Calculated properties

Calculations on Ti3NbCN3 (Cm) with PBEsol yield a mean atomic volume of 9.8 Å^3/atom. In experiments on ZrSiO4 (I41/a), the volume is 10.09 Å³/atom (diffraction). Calculations on reidite (zirconium silicate) with rev-vdW-DF2 yield a mean atomic volume of 10.0 Å^3/atom. With PET-OMat-S (machine-learned potential), we obtain for LuNi2B2C (Fmmm) a mean atomic volume of 10.5 Å^3/atom. With PET-OMat-S (machine-learned potential), we obtain for Al5PAs4 (R3m) a mean atomic volume of 23.0 Å^3/atom.